According to HSE06 hybrid DFT, Mn replacing Mg in MgTa2O6 (magnesium tantalate) in P4_2/mnm, #136 (1 in every 4 substituted) has a computed maximum gap around the Fermi energy of 2.940 eV, a computed electronic gap between occupied and empty levels of 2.940 eV and a net μ_spin per cell of 5 μB. Experiment gives MgTa2O6 (P42/mnm) an optical gap of 4.28 eV (at an unstated temperature, from the absorption edge in transmission, on a single crystal).